compound  space group  system  observed  method  remark  result
reaction Ta((CH3)3CN)(N(CH3)2)3* + H* → Ta((CH3)3CN)(N(CH3)2)2* + HN(CH3)2* on N-terminated ε-TaN(10-11)  -  -  -  r²SCAN+rVV10//rev-vdW-DF2  this method puts whole depositions too far uphill  surface reaction energy ΔE, each adsorbate in its own cell -1.14 eV
S-covered Mo(110) at a coverage of 3.6 S atoms/nm², starting from the clean surface  -  0.84 nm² cell  -  r²SCAN+rVV10  from a provisional projection  initial-state average ICOHP of the back bonds to Mo left unbroken, for surface Mo that gains 1 added S neighbors -2.27 eV; mean ICOHP of remaining molybdenum–molybdenum back bonds after the modification at surface Mo attached to 1 added S -2.12 eV
antipolar o-ZrO2 (010) film (Pbca, freestanding, 6 cation layers thick)  -  indexed on a 10.1 × 5.3 × 5.1 Å cell, at +1.5% biaxial strain, bare  -  r²SCAN+rVV10  not checked against measurements  cation sublattice layer spacing L1–L2 (L1 at the surface, both faces averaged) 2.499 Å; cation sublattice layer spacing L2–L3 (L1 at the surface, both faces averaged) 2.617 Å; cation sublattice layer spacing L3–L4 (L1 at the surface, both faces averaged) 2.614 Å
sinoite (disilicon dinitride oxide)  -  Fe_Si, charge 0, spin 2, about C1 symmetry, nucleus: Si with 1 O at 1.62 Å and 3 N at 1.70 to 1.73 Å, 3.11 Å from the atom with the most spin  -  hybrid DFT (HSE06)  -  Voronoi spin population of the atom 0.017 electrons; PAW-sphere s spin population of the atom 0.002 electrons; PAW-sphere p spin population of the atom 0.005 electrons; d-orbital spin population in the atom's PAW sphere 0.006 electrons
VCl3  R-3  -  formation enthalpy -581 kJ/mol (298 K)  optB88-vdW//rev-vdW-DF2  not checked against measurements; has imaginary modes; open d shells are described poorly without a U  formation energy per atom -1.51 eV atom⁻¹
migration of C atoms along the symmetric Σ7 [-111] tilt grain boundary on the (321) plane in fcc Rh  -  -  -  RPBE  the same calculation in r2SCAN missed its lab check  diffusion activation energy along [-111], including any defect formation 0.58 eV; diffusion activation energy along [1-45], including any defect formation 0.80 eV; minimum activation energy over directions, referenced to bulk diffusion -0.96 eV; difference between grain-boundary and bulk activation energies plus segregation energy (lowest-barrier direction) -1.32 eV
amorphous TiO2 surface bearing 4.1 OH groups per nm²  -  reaction O-H* + Hf(NO3)4 → O-Hf(NO3)3* + HNO3, 1.46 nm² cell  -  optB88-vdW//r²SCAN+rVV10  r2SCAN+rVV10 missed its lab check on barriers; one patch of a glass that a learned potential made  activation energy E_a referenced to the adsorbed state 0.73 eV; apparent barrier (transition state vs. separated reactants) -0.99 eV
orthorhombic tantalum(V) nitride  -  B_N, on the 4c site with 4 Ta neighbours at a mean 2.14 Å  -  DFT (r2SCAN)  -  r_min(B–N), charge state q = 0 1.44 Å; off-center distance of the B dopant, charge state 0 2.19 Å; r_min(B–Ta), charge state q = -2 2.08 Å; off-center distance of the B dopant, charge state -2 0.05 Å
freestanding (001)-oriented Hf0.5Zr0.5O2 thin film 3 cation layers thick, cut from the ferroelectric orthorhombic Pca2_1 phase  -  polar axis c, Hf and Zr in alternate planes, with 1 × (F⁻ added on the positive face and O replaced by F on the negative face) per 26 Å² cell  -  r²SCAN+rVV10  not checked against measurements  bond length averaged over cation layer 1 counting inward from the face toward which the polarization points 2.064 Å; bond length averaged over cation layer 2 counting inward from the face toward which the polarization points 2.147 Å; bond length averaged over cation layer 3 counting inward from the face toward which the polarization points 2.092 Å
reaction Al(CH3CH(CH2)CH3)(EtCp)* → Al(CH3CH(CH2)CH3)* + (EtCp)* on Al/Ir-terminated IrAl(110)  -  -  -  harmonic transition-state theory on r²SCAN+rVV10//rev-vdW-DF2  the same calculation in rev-vdW-DF2 missed its lab check on barriers  log10 k_fwd (s⁻¹) at 200 °C 9.6; log10 k_fwd (s⁻¹) at 300 °C 10.2; log10 k_fwd (s⁻¹) at 400 °C 10.7; log10(k_rev/s⁻¹) at 300 °C, per site at unit coverages 10.2
wet-etch step in which HF in water breaks the In-O bond of the In2O3 cluster model InF2(H2O)-OIn(OH)2(H2O)  -  3 further explicit waters, etchant at 1 mol/L, a path on which the metal first binds the new group  -  ωB97M-V/SMD//B3LYP-D4  this method missed its lab check; the change with temperature is unreliable; the metal has fewer neighbors than in many solids, so may react far more easily than its film; the metal may hold too few waters; ωB97M-V's barriers on metals are below measured ones; forms with a further bridge, which can be much lower, were left out  ΔG‡ at 80 °C (maximum rise in G from the reactants or any prior minimum) 52.5 kJ/mol; log10 of the Eyring rate constant per bond (s⁻¹) at 80 °C and 1 M etchant 5.1
gas-phase reaction LaCp2H → LaCp2 + H  -  -  -  CCSD(T)//PBE0-D3(BJ)  not checked against measurements; a large T1 diagnostic  BDE at 298 K 296.5 kJ/mol
diamond cubic silicon  -  In_Si–B_Si complex, charge -1, spin 1/2, about C3v symmetry, nucleus: Si with 4 Si at 2.36 Å, 5.69 Å from the atom with the most spin, mean of 3 alike  -  DD-PBE0 on HSE06 geometries  the isotropic part lacks core polarization  ²⁹Si a_iso -5.78 MHz; anisotropic ²⁹Si hyperfine constant b (A∥ = a + 2b) -1.73 MHz
wurtzite zinc oxide  P63mc, #186  H_i–Na_Zn complex, charge 0, Cs symmetry, atom: the defect's H, with 1 O as neighbours  -  DFT (r2SCAN)  -  d(H···O) to the closest acceptor that O–H points towards 2.17 Å; D···A distance (O–H···O, nearest acceptor faced by the bond) 2.85 Å; θ(O-H...O) to the closest acceptor in front of the O-H bond 126 deg
(0001) face of low quartz (α-SiO2), terminated by geminal silanols at 9.7 per nm²  -  O atom (in CH2O; bonded to C, and to Si of the surface; accepting an H bond from O) of reacted HCHO (turned into CH3O2 (with OH from the slab, on Si)), coverage 0.70 per nm²  -  PBEsol ΔSCF on r²SCAN+rVV10 geometries  its lab check passed, but had no case like this; other products may be lower  O 1s XPS peak position on a binding-energy scale zeroed at the adsorbate-free surface's vacuum level and calibrated with one measured line 538.30 eV; O 1s BE shift from the substrate signal 0.32 eV
bcc Mo(110) / 6 atomic planes of Ta-terminated anti-CdI2-type Ta2N(0001) / bcc Mo(110) junction  -  listed from the bottom up, matched at 9:8:9 surface cells, strained by up to 2.5%, close-packed rows parallel  -  DFT (r2SCAN)  an idealized interface  d_int (lower Mo to Ta2N) 2.34 Å; nearest-neighbour Mo–N spacing (minimum) between the underlying Mo and the Ta2N 3.72 Å; nearest-neighbour Mo–Ta spacing (minimum) between the underlying Mo and the Ta2N 2.73 Å
CH3C(N)NC(CH2)CH2 on Ni-terminated δ-Ni2Si(100), axes b < a < c  -  -  -  r²SCAN+rVV10//rev-vdW-DF2  the same calculation in rev-vdW-DF2 missed its lab check  reaction energy to form it from the gases CH4, NH3 and H2 5.70 eV
an isolated pair of neutral Al and Tl atoms  -  lowest electronic state found, classical scattering by the repulsive part of the potential, by centre-of-mass energy  -  scalar-relativistic PBE0  not checked against measurements  momentum transfer cross-section σ_mt at a collision energy of 100 eV 4.14 Å²; momentum transfer cross-section σ_mt at a collision energy of 300 eV 2.55 Å²; momentum transfer cross-section σ_mt at a collision energy of 1000 eV 1.32 Å²; momentum transfer cross-section σ_mt at a collision energy of 3000 eV 0.659 Å²
[Cr(NH2OH)(H2O)5]³⁺ in aqueous solution  -  octahedral, quartet, ligand bound by 1 O on N, protonated at amine N; ligand, in any protonation state: hydroxylamine  -  ωB97M-V/SMD//B3LYP-D4 with no outer waters  -  IAO charge on Cr 1.59 e; IAO charge on the NH2OH ligand 0.35 e; mean q_IAO per H₂O ligand 0.21 e; most positive H atomic charge (IAO) 0.458 e; Cr spin population 2.92
amorphous WO3 with 4.1 OH/nm² (model of the native oxide on W)  -  reaction Hf(NMe2)4 → HfC8H24N4(H2)* (in which the surface's O-H bond parts, with what it took from the surface in brackets; Hf(NMe2)4 = tetrakis(dimethylamido)hafnium), 1.46 nm² cell  -  rev-vdW-DF2//r²SCAN+rVV10  not checked against measurements; one patch of a glass that a learned potential made  reaction energy with the products still adsorbed, referenced to the separated reactants -3.10 eV
w-aluminum nitride  -  N_i, charge +3, atom: N with 1 N at 1.14 Å, part of the defect  -  DFT (r2SCAN)  -  ground-state partial charge on nitrogen from Bader analysis -0.18 e
amorphous oxide with a metal composition of In:Ga:Zn = 2:1:1  -  O atom (bonded to 1 In, 1 Ga and 2 Zn; 3.53 Å from the defect) at interstitial H (charge -1; as a hydroxyl; nearest metals Zn at 2.5 Å, Zn at 2.6 Å, In at 2.6 Å, In at 2.8 Å and Ga at 2.8 Å)  -  LAK on r²SCAN geometries  such values missed their lab check; a learned potential made the glass; metals trap two of the electrons, and in HSE06 such forms are almost never as stable as charge +1; includes a lasting rearrangement of the glass  nuclear quadrupole coupling constant C_Q of ¹⁷O 4.11 MHz
reaction W(NH2)3(g) + e⁻ → W(NH2)2⁺(g) + NH2(g) + 2e⁻  -  -  -  PBE0-D3(BJ)//ωB97X-D3(BJ)  not checked against measurements  reaction threshold energy from thermochemistry at 0 K 10.56 eV
Mo(NH2)Cl3 adsorbed on the Mo/N-terminated (001) surface of β-Mo2N  -  -  -  rev-vdW-DF2  -  q_ads (Bader) -1.12 e; work function shift on adsorption at 1 adsorbate per 1.08 nm² 0.01 eV; ω_max of the adsorbate (harmonic) 3397 1/cm
silicon nitride  P63/m, #176  β-Si3N4-type structure, in shear on (01-10) along [2-1-10], other stresses relaxed  -  DFT (r2SCAN)  -  interatomic distance of the most elongated Si-N neighbor pair at 0% applied shear strain 1.734 Å; interatomic distance of the most elongated Si-N neighbor pair at 1.4% applied shear strain 1.737 Å; interatomic distance of the most elongated Si-N neighbor pair at 3.5% applied shear strain 1.742 Å; interatomic distance of the most elongated Si-N neighbor pair at 7% applied shear strain 1.751 Å; interatomic distance of the most elongated Si-N neighbor pair at 10.5% applied shear strain 1.761 Å; interatomic distance of the most elongated Si-N neighbor pair at 14% applied shear strain 1.771 Å
free pair of neutral silicon and gold atoms  -  lowest electronic state found, classical scattering by the repulsive part of the potential, by centre-of-mass energy  -  scalar-relativistic CCSD(T)  not checked against measurements  momentum transfer cross-section σ_mt at a collision energy of 100 eV 4.01 Å²; momentum transfer cross-section σ_mt at a collision energy of 300 eV 2.53 Å²; momentum transfer cross-section σ_mt at a collision energy of 1000 eV 1.33 Å²
amorphous InGaZnO4 (cooled at 3 K/ps)  -  O atom (neighbours Zn at 1.97 Å (which has 4 O), In at 2.17 Å (6 O), Zn at 2.22 Å (5 O), In at 2.26 Å (6 O); 2.48 Å from the defect) with the most spin in its sphere at interstitial H (charge 0; as H on metal; nearest metals Zn at 1.7 Å, Zn at 1.8 Å, Ga at 2.9 Å, Zn at 3.4 Å and Zn at 3.5 Å)  -  LAK on r²SCAN geometries  a learned potential made the glass; this form is never the stable one in HSE06  integrated s spin density within the atom's PAW sphere 0.005 electrons; atomic p spin population (PAW sphere) 0.189 electrons
Zn2SiO4 in the amorphous state  -  reaction Zn-O + H2O → Zn-OH + H-O of one molecule with one Zn-O bond, at one 2.09 Å bond picked for a low product, with the attacked Zn bonded to 4 O, and the leaving O to 1 Si and 2 Zn at angles of 97° and 137° to the bond  -  transition-state theory on r²SCAN+rVV10  not checked against measurements; a learned potential made the glass; rough, as the saddle's unstable mode wasn't resolved; a higher saddle may lie on the way; no tunnelling or back reaction  decadic logarithm of the kinetic prefactor in s⁻¹ with the zero-point vibrational term at 25 °C 13.8; decadic logarithm of the kinetic prefactor in s⁻¹ with the zero-point vibrational term at 400 °C 13.0; decadic logarithm of the kinetic prefactor in s⁻¹ with the zero-point vibrational term at 900 °C 12.8
ZrZn22 intermetallic  Fd-3m, #227  -  volume 15.24 Å³/atom (diffraction)  rev-vdW-DF2  -  cell volume per atom 15.1 A^3/atom
magnesium aluminum silicide MgAlSi  Pnma, #62  (001) top surface, current in that plane and perpendicular to [010], single crystal with fully diffuse surfaces  -  r²SCAN + a Boltzmann size-effect model  not checked against measurements; its bulk resistivity comes from a calculation that missed its lab check  electrical resistivity as a 5 nm thin film at 295 K 89.2 μΩ-cm; electrical resistivity as a 10 nm thin film at 295 K 64.1 μΩ-cm; electrical resistivity as a 20 nm thin film at 295 K 49.9 μΩ-cm
Ru (0001), bare  -  reaction Ru(chd)(CO)3 → C9H7O3Ru* + H* (by C-H scission; Ru(chd)(CO)3 = tricarbonyl(1,3-cyclohexadiene)ruthenium) at a full inhibitor layer of bis(dimethylamino)dimethylsilane (bound by SiMe2(NMe2)2 → SiC6H17N2* + ½ H2; 1.9 per nm²), 1.57 nm² cell, gas at 10 Pa  -  transition-state theory on rev-vdW-DF2//r²SCAN+rVV10  not checked against measurements; an unconfirmed saddle; the inhibitors move aside, over an unknown barrier; with estimated vibrations  activation energy of the reaction from the adsorbed state, from the local Arrhenius slope at 250 °C 0.98 eV; decadic logarithm of the rate coefficient in s⁻¹ for reaction out of the adsorbed state at 250 °C 0.8; decadic logarithm of the reaction probability per incident molecule at 250 °C -13.7
tantalum  Im-3m, #229  in tension along [111], other stresses relaxed  -  DFT-PBEsol  -  true tensile stress at 10% strain 12.1 GPa; true tensile stress at 12.5% strain 14.5 GPa; true tensile stress at 15% strain 17.3 GPa; true tensile stress at 17.5% strain 19.9 GPa; true tensile stress at 20% strain 22.4 GPa